Computed values

DFT (PBEsol) run on Cu₂NiSn in P4/mmm finished: average volume per atom = 13.3 A^3/atom [measured: Cu2NiSn (Fm-3m): volume 13.26 Å³/atom (diffraction)]
HSE06 hybrid DFT run on NiPSiO in Pmc2₁ finished: calculated band gap = 0.00 eV
r2SCAN+SOC run on CuInSn6 in R-3, -3.6% uniaxial strain along [1-100] (remark: doubtful) finished: density of states within about 0.2 eV of the Fermi energy = 0.374 states/eV per atom
PET-OMat-S+D3(BJ) (machine-learned potential) run on tetragonal beta-bismuth(III) oxide finished: Hill shear modulus = 31.71 GPa, Hill-averaged Young's modulus = 69.70 GPa, C11 = 65.86 GPa, C12 = 6.47 GPa, C13 = 8.11 GPa, C33 = 85.94 GPa [measured: Bi2O3 (β (tetragonal)): Young's modulus 90 GPa (490 nm film on fused quartz, (021) oriented, nanoindentation)]
HSE06 hybrid DFT run on Y₂PN₂ in I4/mmm finished: calculated band gap = 0.00 eV
DFT (PBEsol) run on BaLa₅Se₈ in I-4, same cell size and shape as BaLa₅S₈ finished: C33 = 206.2 GPa, C44 = 44.28 GPa, Hill-averaged Poisson ratio = 0.296, v_L (polycrystal) = 4.916 km/s, polycrystalline shear wave velocity = 2.646 km/s, Debye temperature derived from elastic moduli = 306.8 K
HSE06 hybrid DFT run on Ba₄SbAsBr₂ in I-4m2, same cell size and shape as Sr₄SbAsBr₂ finished: calculated band gap = 0.62 eV
DFT (PBEsol) run on CsNa₂NbSe₄ in I-42m finished: theoretical density = 3.776 g/cm^3, mean NN distance = 2.682 Å, a-axis lattice constant = 7.558 Å, length of lattice vector c = 9.050 Å, avg. NN distance at the Nb site (4 neighbors) = 2.401 Å
HSE06 hybrid DFT run on wurtzite zinc telluride finished: calculated band gap = 2.18 eV [measured: ZnTe (P63mc): band gap 2.3 eV (nanostructure, micro-photoluminescence of single nanowires at room temperature)]
HSE06 hybrid DFT run on SrCu₂O₂ in I4₁/amd, +1.5% axial strain in the [110] direction finished: average volume per atom = 15.0 A^3/atom
r2SCAN meta-GGA run on ilmenite-type lithium niobate, +1.5% axial strain in the [1-100] direction (remark: doubtful) finished: hole eff. mass (directional harmonic avg.) = 1.776 m₀
DFT (PBEsol) run on MgNi8 in I4/mmm, spins alternating (001) planes finished: net magnetic moment μ = 0.00 μ_B/atom